First-principles data

crystal; symmetry; case; functional; remark; result; measured
LBO (LiB3O5); Pna21; -; r2SCAN; -; "Li phonon band center 347 1/cm; B phonon band center 905 1/cm; O phonon band center 590 1/cm"; -
La₂CrO₆; C2/c, No. 15; hole carriers; HSE06 + SOC; -; "peak thermoelectric power factor per relaxation time at 300 K 23 ×10¹⁰ W/(m K² s); peak thermoelectric power factor per relaxation time at 600 K 25 ×10¹⁰ W/(m K² s); peak thermoelectric power factor per relaxation time at 900 K 23 ×10¹⁰ W/(m K² s)"; -
Zr₂TiSe₆; C2/m, No. 12; -; r2SCAN and r2SCAN+rVV10; -; "high-frequency dielectric constant ε_∞ 13.7; index of refraction 3.70; optical birefringence 1.375; reflectance R (hν < E_g) 0.330; α_e 42.6 Å³ per formula unit; highest infrared-active longitudinal optical mode frequency 282 1/cm"; -
Y₃SbO₇; P-1, No. 2; T = 300 K; r2SCAN; -; "frequency ω at which the normalized cumulative κ_L of 100 nm grains reaches 50% 72 1/cm; frequency ω at which the normalized cumulative κ_L of 100 nm grains reaches 90% 275 1/cm"; -
Cu2Ga2TeSe3; C2; holes; HSE06 + SOC; -; "absolute Seebeck coefficient S(T = 900 K) at doping level N = 1e+18 cm⁻³ 661 μV K⁻¹; absolute Seebeck coefficient S(T = 900 K) at doping level N = 1e+19 cm⁻³ 465 μV K⁻¹; absolute Seebeck coefficient S(T = 900 K) at doping level N = 1e+20 cm⁻³ 276 μV K⁻¹; absolute Seebeck coefficient S(T = 900 K) at doping level N = 1e+21 cm⁻³ 129 μV K⁻¹"; -
CdGa₄P₄S; R3m, No. 160; -; r2SCAN + SOC; -; Seebeck coefficient S of the undoped material at 900 K -474 μV K⁻¹; -
lanthanum fluorocarbonate; P-62m, No. 189; -; r2SCAN; has imaginary modes; "largest imaginary phonon frequency -38 1/cm; highest phonon frequency ω_max 1601 1/cm; highest longitudinal-optic mode frequency at the Brillouin zone centre 1596 1/cm"; -
ordered BiTe₀.₅S₂.₅; Cmcm, No. 63; -; r2SCAN + SOC; The undoped crystal's own electrons and holes change the coefficient by 10 μV/K or more up to 10¹⁹ per cm³ at 600 K and up to 10²⁰ at 900 K, and the second set's often at heavier doping and lower temperature too. Those values, of which some even have their sign reversed, hang on the gap, and on giving electrons and holes the same relaxation time. r2SCAN usually makes a gap too narrow. HSE06 gives these bands a gap of 0.59 eV; "intrinsic charge-carrier density (n_i, 300 K) 1.9e+16 per cm³; intrinsic charge-carrier density (n_i, 600 K) 2.5e+18 per cm³; intrinsic charge-carrier density (n_i, 900 K) 1.6e+19 per cm³"; -
Pb2ZrTiO6; R3m; holes; HSE06 + SOC; -; "absolute Seebeck coefficient S(T = 300 K) at doping level N = 1e+18 cm⁻³ 560 μV K⁻¹; absolute Seebeck coefficient S(T = 300 K) at doping level N = 1e+19 cm⁻³ 362 μV K⁻¹; absolute Seebeck coefficient S(T = 300 K) at doping level N = 1e+20 cm⁻³ 174 μV K⁻¹; absolute Seebeck coefficient S(T = 300 K) at doping level N = 1e+21 cm⁻³ 48 μV K⁻¹"; -
zinc blende gallium nitride; -; -; r2SCAN; -; volume 11.4 Å^3/atom; GaN (P63mc): volume 11.52 Å³/atom (diffraction)
GeS; P4/nmm; holes; r2SCAN + SOC; The undoped crystal's own electrons and holes change the coefficient by 10 μV/K or more up to 10¹⁸ per cm³ at 900 K, and the second set's often at heavier doping and lower temperature too. Those values hang on the gap, and on giving electrons and holes the same relaxation time. r2SCAN usually makes a gap too narrow. HSE06 gives these bands a gap of 1.13 eV; "absolute Seebeck coefficient S(T = 300 K) at doping level N = 1e+18 cm⁻³ 407 μV K⁻¹; absolute Seebeck coefficient S(T = 300 K) at doping level N = 1e+19 cm⁻³ 220 μV K⁻¹; absolute Seebeck coefficient S(T = 300 K) at doping level N = 1e+20 cm⁻³ 104 μV K⁻¹; absolute Seebeck coefficient S(T = 300 K) at doping level N = 1e+21 cm⁻³ 42 μV K⁻¹"; -
Sr₂ZnO₃; Pnma, No. 62; hole carriers; HSE06 + SOC; -; "absolute Seebeck coefficient S(T = 600 K) at doping level N = 1e+18 cm⁻³ 763 μV K⁻¹; absolute Seebeck coefficient S(T = 600 K) at doping level N = 1e+19 cm⁻³ 565 μV K⁻¹; absolute Seebeck coefficient S(T = 600 K) at doping level N = 1e+20 cm⁻³ 368 μV K⁻¹; absolute Seebeck coefficient S(T = 600 K) at doping level N = 1e+21 cm⁻³ 184 μV K⁻¹"; -